Simulation summary

Task: estimate the GGA-PBEsol result for hcp Ni in P6₃/mmc (-1% biaxial strain in the (10-10) plane).
Answer: c-axis lattice parameter 3.980 Å, theoretical density 9.481 g cm⁻³, mean distance to the closest neighbouring atom 2.419 Å, shortest Ni–X distance (X in the first shell) 2.419 Å, maximum first-shell bond length around nickel 2.454 Å and out-of-plane strain ε_⊥ for the (10-10) orientation 0.918 %
In experiments on unstrained Ni (Fm-3m), the density is 8.85 g/cm³ (99.5% pure). In experiments on unstrained Ni (α, hcp, P63/mmc), a = 2.5, c = 4.09 Å.

Task: estimate the GGA-PBEsol result for BiSbSeTe₂ in C2 (at 3 GPa) (remark: doubtful: the k-mesh, or the interpolation on it, may be too coarse).
Answer: unit-cell edge length a 10.06 Å, unit-cell edge length b 7.632 Å, c-axis lattice parameter 7.517 Å, theoretical density 8.040 g cm⁻³, mean distance to the closest neighbouring atom 2.850 Å and shortest Te–X distance (X in the first shell) 2.919 Å

Task: estimate the PET-MAD-S 1.6 (machine-learned potential) result for Nb₁₆AgAu in C2/m.
Answer: isotropic shear modulus μ (Hill approximation) 35.93 GPa, Young's modulus E in the Hill approximation 99.29 GPa, isotropic Poisson ratio (VRH) 0.382, aggregate compressional wave velocity V_P 4.532 km s⁻¹, transverse elastic wave velocity in the polycrystal 1.984 km s⁻¹ and Debye temperature (elastic) 254.0 K

Q: What does GGA-PBEsol give for Li₂PtF₆ in Fm-3m?
A: The conduction-band effective mass is 1.32 m0.

Task: estimate the r²SCAN result for Ag3SnF7 in R3m (remark: doubtful).
Answer: direction-averaged hole mass m_h (harmonic mean) 4.032 m0

Q: What does SevenNet-l3i5 (machine-learned potential) give for CrAu3 in I4/mmm?
A: The isotropic shear modulus μ (Hill approximation) is 17.06 GPa, the Young's modulus E in the Hill approximation is 48.82 GPa, the C11 is 139.9 GPa, the C12 is 104.4 GPa, the C13 is 110.5 GPa and the C33 is 128.0 GPa.

Q: What does PET-OMat-S (machine-learned potential) give for Pb₂CoTeO₆ in R-3 (+1.2% uniaxial strain along [0001])?
A: The strain energy per atom is 0.851 meV/atom and the longitudinal stress in uniaxial tension (+) or compression (−) is 1.729 GPa.

Task: estimate the PET-OMat-S+D3(BJ) (machine-learned potential) result for C4H20B4Cl2N2O6 in P-1 (at 2 GPa).
Answer: cell volume per atom 8 Å³ per atom

Q: What does PET-MAD-S 1.6 (machine-learned potential) give for LiAg₂BiSe₄ in I-4?
A: The frequency of the lowest Γ-point optical mode (negative values denote imaginary frequencies) is 14.62 cm⁻¹.

Task: estimate the HSE06+D3 result for C₃₈H₂₂ in P2₁/c (at 2 GPa).
Answer: computed direct band gap 1.964 eV

Task: estimate the PBEsol+DMFT result for SrCuS₂ in Cmcm.
Answer: maximum PM-phase persistent d-shell moment 0.000 Bohr magnetons, max. d-shell μ_inst 0.480 Bohr magnetons and quasiparticle mass enhancement 1.011

Q: What does r2SCAN+rVV10 give for Hf₄NbMoSe₆Te₆ in P1?
A: The computed electronic band gap is 0.0 eV.

Task: estimate the revTPSS result for Si₇Ge₂Sn₅ in R3m (at 1 GPa).
Answer: computed electronic band gap 0.0 eV

Task: estimate the LAK result for NiAuAgIn in F-43m.
Answer: density of states within about 0.2 eV of the Fermi energy 0.406 states/eV per atom and average Fermi velocity 9.004 10⁵ m/s

Task: estimate the optB88-vdW result for Mn₃Fe₃Co₂Ni₂ in P4mm (remark: doubtful).
Answer: density of states within about 0.2 eV of the Fermi energy 1.319 states/eV per atom, DOS spin polarization near E_F 23.74 % and largest single-site spin moment (m_max) 2.275 Bohr magnetons

Q: What does r²SCAN give for rock-salt YS in Fm-3m?
A: The density of states within about 0.2 eV of the Fermi energy is 0.443 states/eV per atom, the average Fermi velocity is 8.946 10⁵ m/s, the isotropic shear modulus μ (Hill approximation) is 47.73 GPa, the Young's modulus E in the Hill approximation is 123.5 GPa, the C11 is 241.0 GPa and the C12 is 29.54 GPa.
Experimentally, it has a shear modulus of 48.88 GPa (NaCl type, polycrystal), a Young's modulus of 125.5 GPa (single crystal, isotropic average of ultrasonic single-crystal elastic constants), a C11 of 250 GPa and a C12 of 20 GPa.